Compound; Space group; System; measured; Functional; Remark; Result
La2Ni9Si6; P6/mmm; -; -; DFT-PBE; -; maximum local spin moment 0.000 μB
MnTiO₃-II; -; -; ordered moment 3.9 μB (for Mn, at 2 K, by neutron diffraction); DFT-PBEsol; -; maximum local spin moment 4.151 μB
Li₆Mn₂GeF₁₈; P321, No. 150; -; -; PBE+U; -; maximum local spin moment 2.970 μB
CoNiF₄; Cmmm, No. 65; -; -; DFT-PBE; -; maximum local spin moment 2.571 μB
Cs₂MoNaF₆; Fm3̄m, No. 225; (111) in-plane biaxial strain of +2.4%; -; DFT-r2SCAN; -; "maximum local spin moment 1.729 μB; energy relative to the unstrained structure 4.618 meV/atom; average of the two in-plane principal stresses (tension taken as positive) 1.719 GPa"
MnAl₂O₄ spinel; -; under biaxial strain of -2.4% in the (001) plane, other dimensions fixed; unstrained MnAl2O4 (cubic, Fd-3m): ordered moment 3.91 μB (for Mn, 4.2 K); DFT-PBEsol; -; "maximum local spin moment 3.743 μB; energy relative to the unstrained structure 16.37 meV/atom; average of the two in-plane principal stresses (tension taken as positive) -11.56 GPa"
ordered MnS₀.₅Se₀.₅; P3m1, No. 156; -; -; DFT-PBEsol; -; maximum local spin moment 4.329 μB
Mn₂GeMoO₇; Cm, No. 8; (001) in-plane biaxial strain of -1%; -; DFT-PBEsol; -; "maximum local spin moment 4.297 μB; energy relative to the unstrained structure 1.577 meV/atom; average of the two in-plane principal stresses (tension taken as positive) -1.670 GPa"
VMnFe₄; P6̄m2, No. 187; -; -; rev-vdW-DF2; doubtful; maximum local spin moment 2.807 μB
K₂MgNiF₆; P4/mmm, No. 123; -; -; DFT-r2SCAN; -; maximum local spin moment 1.740 μB
spherocobaltite (CoCO₃); -; -; -; RPBE; -; maximum local spin moment 2.626 μB
Ag2V9O19; C2/m; -; -; DFT-r2SCAN; -; maximum local spin moment 1.390 μB